DFT results

compound, space group, case, method, remark, theoretical band gap [eV], measured
Ni₂Ge₃O₈ (1 1 0) surface, "C2/m, No. 12", slab thickness = 14.6 Å, hybrid DFT (HSE06), -, 3.62, -
ZrPtSSe3, Pm, -, HSE06+D3, -, 0.91, -
L12 USn₃ (1 1 1) surface, -, slab thickness = 10.5 Å, DFT (LDA), not the ground state, 0.00, "bulk USn3 (Pm-3m): band gap = 0 eV (a metal, no gap)"
Sb₂S₂Te, "R3̄m, No. 166", -, HSE06+D3, -, 1.28, -
AgCu2, -, "(11-20) film, about 8 Å thick ({211} on the underlying cubic axes), with Pt for the outermost Ag", hybrid DFT (HSE06), -, 0.00, -
ordered Mg₀.₂Cd₀.₈S (112̄0) surface, "R3m, No. 160", slab thickness = 8.2 Å, DFT (LDA), -, 1.95, -
TiNi₂Sn (1 1 0) surface, "Fm3̄m, No. 225", slab thickness = 8.5 Å, hybrid DFT (HSE06), -, 0.00, "bulk TiNi2Sn (Heusler, Fm-3m): band gap = 0 eV (a metal, no gap)"
KCdBiCl₆ (112̄0) surface, "P312, No. 149", slab thickness = 6.9 Å, DFT (r2SCAN), -, 4.01, -
Ag₂BiSbSe₄, "Imma, No. 74", -, HSE12s, -, 0.70, -
MgIr2, P63/mmc, -, HISS, -, 0.00, -
TlTaSe3, Pnma, "(001) surface, 22.1 Å film", HISS, -, 1.16, -
NbV₂Ga₂, "C2/m, No. 12", -, r2SCAN-L, -, 0.00, -
Nb2NiGe2, C2/m, "(100) surface, 12.8 Å film", DFT (PBEsol), -, 0.00, -
Ge3Te4, R-3m, "sheet, 1 layer", LDA (VWN), -, 0.00, -
InSbSe₃ (1 0 0) surface, "Pnma, No. 62", slab thickness = 10.1 Å, hybrid DFT (HSE06), -, 1.32, bulk InSbSe3 (Pnma): band gap = 0.92 eV (optical measurement)
Ag₅F₃Br₂ (1 0 0) surface, "C2/m, No. 12", slab thickness = 20.6 Å, DFT (r2SCAN), -, 0.42, -
chalcopyrite AgGaSe2, I-42d, -, GW (G0W0 from PBEsol), -, 0.98, "band gap = 1.8 eV (chalcopyrite, 298 K)"
W₂Mo, -, "(101) surface slab, ~12 Å thick ({310} of the parent cubic lattice), outermost W replaced by Cr", DFT (r2SCAN), doubtful, 0.00, -
LaFI₂, "P6₃/mmc, No. 194", -, TPSS, -, 2.72, -
B₂NP (1 0 0) surface, "Pmn2₁, No. 31", slab thickness = 12.9 Å, hybrid DFT (HSE06), -, 1.86, -
Sr₂Pd (1 0 1) surface, "I4/mcm, No. 140", slab thickness = 10.1 Å, hybrid DFT (HSE06), -, 0.00, -
ordered PbSe₀.₇₅Te₀.₂₅ (1 0 0) surface, "Imm2, No. 44", slab thickness = 6.2 Å, HISS+SOC, -, 1.25, -
Sc₂InN (0 0 1) surface, "Cmcm, No. 63", slab thickness = 9.0 Å, AM05, -, 0.00, -
Li2TlAsS4, I-42m, -, DFT (LDA), -, 1.28, -
Sc₆Sn₂O, -, "(0001) surface slab, roughly 10 angstroms thick, using the ordered phase's crystallographic axes, outermost scandium atoms replaced by aluminum", hybrid DFT (HSE06), -, 0.00, -
Ag₈Sb, "I4/mmm, No. 139", -, DFT (PBEsol), -, 0.00, -
NiCu₃, -, "(001) surface slab, ~13 Å slab cut parallel to {10-10} of the hexagonal parent structure, with In occupying the outermost Cu sites", DFT (r2SCAN), -, 0.00, -
MnRhCoZn (1 1 0) surface, "F4̄3m, No. 216", slab thickness = 4.1 Å, hybrid DFT (HSE06), -, 0.00, -
NaCd₄P₃ (112̄0) surface, "R3̄m, No. 166", slab thickness = 10.8 Å, DFT (PBEsol), -, 0.00, "NaCd4P3 (R-3m): band gap = 1.0 eV (nanostructure, diffuse reflectance)"
Li₄BaAs₂ (112̄0) surface, "R3̄m, No. 166", slab thickness = 11.1 Å, DFT (r2SCAN), -, 1.24, -
Ca₂MgCo₂, "C2/m, No. 12", -, HISS, -, 0.00, -
Fe14CoNi, I4/mmm, -, PBEsol+SOC, -, 0.00, -